With GGA-PBE, we obtain for the rubidium iron oxide RbFeO$_2$ (I$\bar{4}$2d) a largest atomic moment of 3.19 μB, a magnetisation of 0.00 T and a lead of parallel spins over the best other order of -658 meV per magnetic atom. Experiment gives RbFeO2 (Pbca) an ordered moment of 3.925 μB (for Fe, neutron powder diffraction). Calculations on Co$_3$C$_2$O$_{10}$Se$_2$ (C2/m) with r2SCAN+U yield a largest atomic moment of 2.62 μB, a magnetisation of 0.00 T and a lead of parallel spins over the best other order of -11 meV per magnetic atom. Calculations on CuFe$_2$C$_3$N$_3$ (Cmc2$_1$) with r²SCAN yield a largest atomic moment of 2.71 μB, a magnetisation of 0.68 T, a size of the spin polarisation at Fermi level of 99 % and a lead of parallel spins over the best other order of 14.8 meV per magnetic atom. Calculations on the Ac-Mn-Sn compound AcMn$_4$Sn$_2$ (P4$_2$/mnm) with r²SCAN yield a largest atomic moment of 4.07 μB, a magnetisation of 0.00 T, a size of the spin polarisation at Fermi level of 0.0 % and a lead of parallel spins over the best other order of -120.7 meV per magnetic atom. With r²SCAN, we obtain for Ca3Ru6Ga2Ge4 (I4/mmm) a largest atomic moment of 0.66 μB, a magnetisation of 0.00 T, a size of the spin polarisation at Fermi level of 0.0 % and a lead of parallel spins over the best other order of 0.0 meV per magnetic atom. With GGA-PBE, we obtain for EuN₄P₂ (No. 82) a largest atomic moment of 6.68 μB, a magnetisation of 0.90 T and a lead of parallel spins over the best other order of 2 meV per magnetic atom. With r²SCAN, we obtain for Tl$_3$Fe$_3$O$_{11}$As$_2$ (C2) a largest atomic moment of 3.69 μB, a magnetisation of 0.00 T and a lead of parallel spins over the best other order of -257 meV per magnetic atom. Calculations on dolerophanite (Cu$_2$O$_5$S) with r²SCAN yield a largest atomic moment of 0.65 μB, a magnetisation of 0.00 T and a lead of parallel spins over the best other order of -12 meV per magnetic atom. As measured, it has an ordered moment of 0.86 μB (monoclinic dolerophanite, for Cu, 1.5 K, neutron powder diffraction). As measured, CuS0.5O2.5 (alloy, C2/m) has a saturation moment per atom of 0.0575 μB (along b, 1.5 K, neutron diffraction).